Task: estimate the rVV10 result for K2ThBr6 in P-31m.
Answer: computed electronic band gap 3.8 eV

Q: What does DD-RSH-CAM give for LuLiTe₂ in P3̄m1?
A: The computed electronic band gap is 1.9 eV.

Task: estimate the HSE06 result for orthorhombic CrB (+1.5% shear strain between [001] and [010]).
Answer: computed electronic band gap 0.0 eV
When unstrained CrB (orthorhombic, Bf type, Cmcm) is measured, the band gap is 0 eV (metallic, no gap).

Task: estimate the r2SCAN+D3(BJ) result for HfSe₂Cl₂ in P1̄.
Answer: computed electronic band gap 1.7 eV

Q: What does mBEEF give for Ga₅AsSb₄ in Cm?
A: The computed electronic band gap is 0.2 eV.
As measured, GaAs0.2Sb0.8 (alloy, F-43m) has a band gap of 0.68 eV (polycrystal, 300 K, optical).

Task: estimate the PBEsol+DMFT result for NaBVO4 in I-4.
Answer: computed electronic band gap 0.5 eV

Q: What does HSE06 give for BiIn₂SbS₆ in Pmn2₁ (+0.75% biaxial strain in the (100) plane)?
A: The computed electronic band gap is 2.3 eV.

Task: estimate the HSE06 result for Ti2AgB2 in Cmmm.
Answer: computed electronic band gap 0.0 eV

Task: estimate the r2SCAN result for CaCo2Si2 in I4/mmm (+2.4% biaxial strain in the (001) plane, other dimensions held).
Answer: computed electronic band gap 0.0 eV

Task: estimate the evGW0@r2SCAN result for CsYIn2I6 in R3.
Answer: computed electronic band gap 4.1 eV

Q: What does HSE06 give for SnV₃O₈ in Immm (remark: doubtful)?
A: The computed electronic band gap is 2.1 eV.

Task: estimate the optB88-vdW result for RuRhP in F-43m.
Answer: computed electronic band gap 0.0 eV

Task: estimate the DD-RSH-CAM result for SnPbSi2O8 in Cmm2 (on the lattice of SnGeSi2O8).
Answer: computed electronic band gap 5.2 eV

Q: What does HSE06 give for Ba₂Zn₂SiGa in P6̄m2?
A: The computed electronic band gap is 0.0 eV.

Task: estimate the r2SCAN+D3(BJ) result for ZnBe₃O₄ in I4̄2m.
Answer: computed electronic band gap 5.1 eV

Task: estimate the HSE06 result for Ga₂ZnGeN₄ in I4̄2m (+4.5% biaxial strain in the (001) plane, other dimensions held).
Answer: computed electronic band gap 2.3 eV
In experiments on unstrained Ga2ZnGeN4 (alloy, P63mc), the band gap is 3.02 eV.

Task: estimate the HSE06 result for GaB₂P₃ in P3m1 (at 8 GPa).
Answer: computed electronic band gap 0.5 eV

Task: estimate the HSE06 result for ScLiO2 in P63/mmc.
Answer: computed electronic band gap 5.3 eV

Q: What does HSE06 give for VPbO2 in R-3m (+3% uniaxial strain along [1-100])?
A: The computed electronic band gap is 0.0 eV.

Q: What does LDA give for PdHfGe in F4̄3m?
A: The computed electronic band gap is 0.6 eV.

Task: estimate the r2SCAN result for ZnCaF₅ in C2/c.
Answer: computed electronic band gap 0.0 eV

Task: estimate the WC result for ZrHf₂N in Immm.
Answer: computed electronic band gap 0.0 eV

Q: What does HLE16 give for TlCs₄Br₅ in I4 (+0.5% biaxial strain in the (001) plane)?
A: The computed electronic band gap is 5.4 eV.

Task: estimate the WC result for TlSbF₄ in C2.
Answer: computed electronic band gap 3.9 eV

Q: What does vdW-DF3-opt1 give for Ag2HgSnS4 in I-42m?
A: The computed electronic band gap is 0.0 eV.
Experimentally, Ag2HgSnS4 (orthorhombic) has a band gap of 1.38 eV (298 K).

Q: What does rev-vdW-DF2 give for TiSnGe₂Te₂ in P4mm (+1.2% uniaxial strain along [001])?
A: The computed electronic band gap is 0.0 eV.

Task: estimate the HSE06 result for KIBr₂ in P6₃/mmc.
Answer: computed electronic band gap 2.9 eV

Q: What does HSE06 give for Zn₃HgCdTe₅ in Imm2?
A: The computed electronic band gap is 1.5 eV.

Q: What does PBEsol+DMFT give for PbNi₃ in Pm3̄m?
A: The computed electronic band gap is 0.0 eV.

Task: estimate the HSE06 result for Al₂GaSc₂N₅ in R3m.
Answer: computed electronic band gap 1.8 eV

Q: What does LDA give for Zn₄Se₂STe in Pm?
A: The computed electronic band gap is 1.1 eV.

Q: What does HSE12s give for MgP₂O₆ in P3̄1m (on the lattice of MgAs2O6)?
A: The computed electronic band gap is 6.1 eV.